[GFN1-xTB (tight binding)] SnSi₄C₃Ge₂ in Cm: density of states within about 0.4 eV of the Fermi level = 0.130 states/eV per atom
[DFT (PBEsol)] TiFe₆Ge₆ in P6/mmm: density of states within about 0.4 eV of the Fermi level = 0.935 states/eV per atom, spin polarisation near the Fermi level = -19.91 %, largest spin moment on one atom = 1.818 μB [lab value: ordered moment = 1.68 μB (for Fe, 2 K, powder neutron diffraction)]
[DFT (PBE)] Hf₄C₃N in Pm-3m, neutral N monovacancy, 32-atom cell: density of states within about 0.4 eV of the Fermi level = 0.213 states/eV per atom
[DFT (PBE)] Ba₂SrSi₆ in P-1, Rb dopant on a Ba site, 1 in 8: density of states within about 0.4 eV of the Fermi level = 0.316 states/eV per atom
[PBE+D3(BJ)] NbMoS2Se2 in P-6m2, neutral Nb vacancy, 24-atom cell: density of states within about 0.4 eV of the Fermi level = 0.383 states/eV per atom
[AM05] HfZrAl6 in Cmcm (remark: doubtful): density of states within about 0.4 eV of the Fermi level = 0.258 states/eV per atom
[PW91] fluorite-type CoSi₂: density of states within about 0.4 eV of the Fermi level = 0.353 states/eV per atom
[PBE+D3(BJ)] SbNbS₄ in P-6m2, Sn dopant on a Nb site, 1 in 4: density of states within about 0.4 eV of the Fermi level = 0.524 states/eV per atom
[r2SCAN meta-GGA] Heusler LiPd2Ge in Fm-3m, neutral Pd-on-Ge antisite, 32-atom cell: density of states within about 0.4 eV of the Fermi level = 0.420 states/eV per atom
[DFT (PBE)] rock-salt ZnTe in Fm-3m: density of states within about 0.4 eV of the Fermi level = 0.413 states/eV per atom
[DFT (PBE)] TiMo₆ in P-1: density of states within about 0.4 eV of the Fermi level = 0.634 states/eV per atom
[DFT-LDA] Ti₃Ta₃Al₂C₄ in P3m1: density of states within about 0.4 eV of the Fermi level = 0.353 states/eV per atom
[revPBE] Pd₃Li in Pm-3m, As dopant on a Li site, 1 in 8: density of states within about 0.4 eV of the Fermi level = 0.831 states/eV per atom
[r2SCAN meta-GGA] PtNiAl₂ in I4/mmm, Au dopant on a Pt site, 1 in 8: density of states within about 0.4 eV of the Fermi level = 0.375 states/eV per atom
[DFT (PBEsol)] Ti₂Ta₃Nb₂C₇ in R3m: density of states within about 0.4 eV of the Fermi level = 0.312 states/eV per atom
[DFT (PBEsol)] ZrTi₃Si₈ in Amm2, neutral Zr-on-Ti antisite (site 1 of 2), 36-atom cell: density of states within about 0.4 eV of the Fermi level = 0.281 states/eV per atom
[DFT (PBE)] Hf₂TaNbRe₂ in C2/m: density of states within about 0.4 eV of the Fermi level = 0.519 states/eV per atom
[PW91] cubic Laves phase LaAl₂: density of states within about 0.4 eV of the Fermi level = 0.593 states/eV per atom
[r2SCAN meta-GGA] Ti₂Ga in P6₃/mmc: density of states within about 0.4 eV of the Fermi level = 0.973 states/eV per atom
[PW91] CsCl-type RuSi in Pm-3m, As dopant on a Si site, 1 in 16: density of states within about 0.4 eV of the Fermi level = 0.192 states/eV per atom
[DFT (PBE)] La₅Pb₃ in P6₃/mcm, Sr dopant on a La site (8-fold site), 1 in 20: density of states within about 0.4 eV of the Fermi level = 1.030 states/eV per atom
[BLYP] Si₄CGe₃ in Amm2: density of states within about 0.4 eV of the Fermi level = 0.127 states/eV per atom
[r²SCAN+SOC] Pd4S in P-421c, Se substituting for S, 1 in 8: density of states within about 0.4 eV of the Fermi level = 0.549 states/eV per atom
[DFT (PBE)] ZrTiNbN₃ in I4mm, neutral N monovacancy (next to 4 Nb, 1 Ti and 1 Zr), under -1% of biaxial strain in the (001) plane, 30-atom cell: density of states within about 0.4 eV of the Fermi level = 0.397 states/eV per atom